Computed values

| compound | space group | case | theory | volume [Å³ per atom] | expt. |
|---|---|---|---|---|---|
| Y3Sc2GaN6 | Cm | - | PBEsol | 12.5 | - |
| RuTiP | #189 | at a pressure of 2 GPa | PBEsol | 13.3 | - |
| Ni$_3$PtFe$_4$ | #12 | -1% biaxial strain parallel to (001) | PBEsol | 11.3 | - |
| CdPb$_3$SeTe$_3$ | #47 | under uniaxial strain of -1.2% in the [010] direction | LDA | 29.1 | - |
| C15 Co$_2$Hf | - | AFM, alternating (001) planes | PBE | 13.4 | Co2Hf (Fd-3m): volume = 13.68 Å³/atom (diffraction) |
| YAlO$_3$ | #156 | - | PBE | 12.6 | YAlO3 (P63/mmc): volume = 12.34 Å³/atom (diffraction) |
| Pb3HfTi2O9 | Cmmm | at 8 GPa | MACE-MPA-0+D3(BJ) (machine-learned potential) | 12.4 | - |
| CdCa$_2$H$_6$ | #139 | - | r2SCAN | 11.4 | - |
| PbAl$_2$ZnO$_6$ | #187 | - | PBE | 11.9 | - |
| layered α-lithium aluminium oxide | - | - | PBE+D3(BJ) | 8.0 | LiAlO2 (P41212): volume = 10.52 Å³/atom (diffraction) |
| TaNb3VN5 | R3m | at 6 GPa | PBEsol | 9.9 | - |
| GeTiO$_3$ | #99 | - | PET-OMAD-S (machine-learned potential) | 12.5 | - |